DFT results

tantalum vanadium nitride (TaVN) [P3m1] was studied in DFT (PBE), where its density of states within about 0.2 eV of the Fermi energy equals 0.488 states/eV per atom, its average v_F equals 4.572 10⁵ m/s, its unscreened plasma energy averaged over polarisation directions equals 4.988 eV, its Drude plasma frequency for light polarized in the basal plane equals 4.812 eV, its Drude ħω_p (c-axis component) equals 5.323 eV and its orientationally averaged ρλ figure of merit equals 10.17 10⁻¹⁶ Ω m².

Within r2SCAN+rVV10, PbSnSbBi [R3m] (at 1.5 GPa) is found to have a density of states within about 0.2 eV of the Fermi energy of 0.544 states/eV per atom.

intermetallic Pt₄Zn₃Sn₃ [P2/m] (cell parameters taken from Pt₄Zn₃Ge₃) was studied in DFT (PBE), where its density of states within about 0.2 eV of the Fermi energy equals 0.242 states/eV per atom.

MgCrPBr [Pmm2] was studied in revPBE, where its density of states within about 0.2 eV of the Fermi energy equals 0.404 states/eV per atom, its average v_F equals 2.773 10⁵ m/s, its spin polarization near E_F equals 100 % and its maximum local spin moment equals 3.334 μ_B.

When KCrF3 (C2/m) is measured, the ordered moment is 3.34 μB (for Cr, at 10 K, by neutron diffraction, on a polycrystal). cubic perovskite potassium chromium trifluoride (at 2 GPa) was studied in DFT (PBEsol), where its density of states within about 0.2 eV of the Fermi energy equals 0.177 states/eV per atom, its spin polarization near E_F equals 100 % and its maximum local spin moment equals 3.505 μ_B.

An atomically thin sheet of CoO₂ (cobalt dioxide) (+3.2% in-plane uniaxial strain perpendicular to the shortest lattice vector, other dimensions fixed) was studied in DFT (PBEsol), where its density of states within about 0.2 eV of the Fermi energy equals 0.735 states/eV per atom, its spin polarization near E_F equals -72.94 %, its maximum local spin moment equals 0.758 μ_B, its strain-induced change in total energy equals 9.168 meV per atom and its in-plane uniaxial stress (+ tensile, − compressive) equals 4.240 N/m.

intermetallic Ag₃Al₅ [Amm2] was studied in DFT (PBEsol), where its density of states within about 0.2 eV of the Fermi energy equals 0.343 states/eV per atom.

Within LAK, Hg₃AsBi [Cmme] is found to have a density of states within about 0.2 eV of the Fermi energy of 0.311 states/eV per atom.

barium titanium niobium sulfide (Ba₂TiNbS₆) [P-3m1] (-1.6% uniaxial strain parallel to [1-100]) was studied in DFT (PBE) (remark: doubtful), where its density of states within about 0.2 eV of the Fermi energy equals 0.109 states/eV per atom.

Within rSCAN, NbSi₃C₃Sn [Cm] (cell parameters taken from GeSi₃C₃Sn) is found to have a density of states within about 0.2 eV of the Fermi energy of 0.374 states/eV per atom.

When unstrained FeBr2 (CdI2-type, P-3m1) is measured, the ordered moment is 4.4 μB (for Fe). CdI2-type ferrous bromide (-1% uniaxial strain parallel to [11-20]) was studied in rev-vdW-DF2, where its density of states within about 0.2 eV of the Fermi energy equals 0.926 states/eV per atom, its average v_F equals 1.253 10⁵ m/s, its spin polarization near E_F equals -100 %, its maximum local spin moment equals 3.449 μ_B, its strain-induced change in total energy equals 0.454 meV per atom and its σ_uniaxial (tensile > 0) equals -0.596 GPa.

Sn₂Ge₃Si₃ [Cm] (ε = +1% along [100], all other strain components zero) was studied in vdW-DF2, where its density of states within about 0.2 eV of the Fermi energy equals 0.071 states/eV per atom, its strain-induced change in total energy equals 0.874 meV per atom and its σ_uniaxial (tensile > 0) equals 0.956 GPa.

Within DFT (PBEsol), PdNiGe2 [Pmn21] (+2.4% uniaxial strain along [010], other dimensions held) is found to have a density of states within about 0.2 eV of the Fermi energy of 0.317 states/eV per atom and a σ_uniaxial (tensile > 0) of 4.616 GPa.

Within DFT (r2SCAN), mercury bismuth bromide (Hg₂BiBr) [R-3m] (at 6 GPa) is found to have a density of states within about 0.2 eV of the Fermi energy of 0.405 states/eV per atom and an average v_F of 7.124 10⁵ m/s.

Within DFT (PBEsol), dhcp aluminum (+2% (0001) biaxial strain) is found to have a density of states within about 0.2 eV of the Fermi energy of 0.415 states/eV per atom, an average v_F of 12.82 10⁵ m/s, a strain-induced change in total energy of 6.321 meV per atom and an average in-plane stress (σ_xx + σ_yy)/2 (tensile > 0) of 2.706 GPa.

zirconium chromium nitride (ZrCrN₂) [P-3m1] was studied in DFT (PBE) (remark: not the ground state), where its density of states within about 0.2 eV of the Fermi energy equals 0.317 states/eV per atom, its average v_F equals 3.790 10⁵ m/s, its spin polarization near E_F equals 37.67 % and its maximum local spin moment equals 2.387 μ_B.

W (tungsten) was studied in DFT (PBE), where its density of states within about 0.2 eV of the Fermi energy equals 0.448 states/eV per atom and its average v_F equals 8.171 10⁵ m/s.

In the lab, Fe0.5Ni0.5 (alloy, Fm-3m) shows an ordered moment of 2.54 μB (single crystal, for Fe, 300 K, disordered, neutron scattering). tetrataenite (FeNi) was studied in DFT (r2SCAN), where its density of states within about 0.2 eV of the Fermi energy equals 0.545 states/eV per atom, its average v_F equals 5.678 10⁵ m/s, its spin polarization near E_F equals -52.38 % and its maximum local spin moment equals 2.870 μ_B.

An atomically thin sheet of copper tin oxide (CuSnO₂) was studied in DFT (PBE) (remark: doubtful), where its density of states within about 0.2 eV of the Fermi energy equals 0.254 states/eV per atom.

Within DFT (PBEsol), lithium copper antimonide (LiCuSb) [P6₃mc] (remark: doubtful) is found to have a density of states within about 0.2 eV of the Fermi energy of 0.339 states/eV per atom.

tungsten hafnium carbide (W₂Hf₃C₅) [I-4m2] was studied in DFT (LDA) (remark: doubtful: the average over energy may be far from the value at the Fermi level itself, and can even change the other way), where its density of states within about 0.2 eV of the Fermi energy equals 0.340 states/eV per atom.

Within rSCAN, SnGeN₂ [I-42d] (remark: doubtful) is found to have a density of states within about 0.2 eV of the Fermi energy of 0.024 states/eV per atom.

An atomically thin sheet of tungsten niobium telluride (WNbTe₄) (under an in-plane biaxial strain of +1%) was studied in DFT (PBE), where its density of states within about 0.2 eV of the Fermi energy equals 0.645 states/eV per atom.

hafnium molybdenum nitride (HfMoN₂) [P-6m2] (+0.8% uniaxial strain parallel to [1-100]) was studied in DFT (PBEsol), where its density of states within about 0.2 eV of the Fermi energy equals 0.437 states/eV per atom, its strain-induced change in total energy equals 0.382 meV per atom and its σ_uniaxial (tensile > 0) equals 1.167 GPa.